We ran GGA-PBE on a 2D sheet of Hf<sub>3</sub>S<sub>4</sub>Se<sub>2</sub> in Cm (thickness 1 layer) (remark: doubtful) and found that its electron affinity is 5.13 eV.
Measurements on LaBN2 (P-1) find a = 6.613, b = 6.87, c = 7.798 Å (diffraction, on the paper's own axes). We ran GGA-PBEsol on LaBN2 in P-1 and found that its lattice constant a is 6.556 Å, its lattice constant b is 6.834 Å and its lattice constant c is 7.761 Å.